First-principles data

[GGA-PBEsol] HfTi3O8 [P2]: theoretical smallest direct gap = 2.747 eV
[HSE06+D3(BJ)] TiSnS2Se2 [P-3m1]: theoretical smallest direct gap = 0.986 eV
[HSE] GaIn3AlN5 [R3m]: theoretical smallest direct gap = 1.169 eV, hole mass (harmonic mean over directions) = 0.370 m_e
[HSE06+D3(BJ)] MoF6 [Pnma], -0.75% uniaxial strain along [001]: theoretical smallest direct gap = 5.791 eV
[GW (G0W0 from r2SCAN)] Li2GeF6 [P321]: theoretical smallest direct gap = 11.68 eV
[HSE] K3AuGe4 [Pmmn]: theoretical smallest direct gap = 1.403 eV
[HSE06+D3(BJ)] downeyite (SeO2): theoretical smallest direct gap = 5.311 eV, median energy of the optical transitions = 8.552 eV
[rev-vdW-DF2] Xe [P6_3/mmc], P = 2 GPa: theoretical smallest direct gap = 6.214 eV [expt.: Xe (fcc, Fm-3m) at ambient pressure: band gap 9.3 eV]
[HSE] CaRhO6Br [P312], under biaxial strain of +2.4% in the (0001) plane: theoretical smallest direct gap = 2.669 eV, energy relative to the unstrained cell = 14.61 meV/atom, mean in-plane stress, positive in tension = 8.137 GPa
[r²SCAN] Sr3WO6 [C2/m], under biaxial strain of +2% in the (010) plane: theoretical smallest direct gap = 3.529 eV
[HSE] CO2 [C222_1]: theoretical smallest direct gap = 9.268 eV
[LDA] SrCdW2O8 [I-4]: theoretical smallest direct gap = 2.872 eV
[rev-vdW-DF2] Mo4Se3Te5 [Cm]: theoretical smallest direct gap = 0.897 eV
[HSE06+D3(BJ)] C4F6 [R-3m]: theoretical smallest direct gap = 7.664 eV
[HSE] RbAgSiCl6 [P312]: theoretical smallest direct gap = 4.300 eV, median energy of the optical transitions = 10.99 eV
[r2SCAN+rVV10] PtSe2O8 [C2/m]: theoretical smallest direct gap = 2.527 eV
[evGW0@r2SCAN] K2Ga2IBr5 [P1]: theoretical smallest direct gap = 2.681 eV
[rev-vdW-DF2] RbVOBr4 [C2]: theoretical smallest direct gap = 0.821 eV
[GW (G0W0 from PBEsol)] RbLaO2 [R-3m]: theoretical smallest direct gap = 4.791 eV
[HSE] monoclinic Cu2SiS3 [Cc], +3% biaxial strain in the (001) plane: theoretical smallest direct gap = 2.445 eV, hole mass (harmonic mean over directions) = 0.990 m_e, energy relative to the unstrained cell = 14.68 meV/atom, mean in-plane stress, positive in tension = 4.151 GPa [expt.: unstrained Cu2SiS3 (Cc): band gap 2.56 eV (powder)]
[evGW0@r2SCAN] SnSb2Te4 [R-3m], +0.75% uniaxial strain along [1-100] (remark: doubtful): theoretical smallest direct gap = 0.389 eV
[HSE] In2Al3AsP4 [R3m]: theoretical smallest direct gap = 1.895 eV, hole mass (harmonic mean over directions) = 0.288 m_e
[HSE] MoO3 [P-42_1m]: theoretical smallest direct gap = 2.206 eV, median energy of the optical transitions = 5.792 eV [expt.: MoO3 (orthorhombic alpha-MoO3, Pnma): smallest direct gap 3.2 eV (nanostructure, diffuse reflectance spectroscopy)]
[HSE06+D3(BJ)] C6H2B2Cl2O4 [P-1], P = 4 GPa: theoretical smallest direct gap = 4.350 eV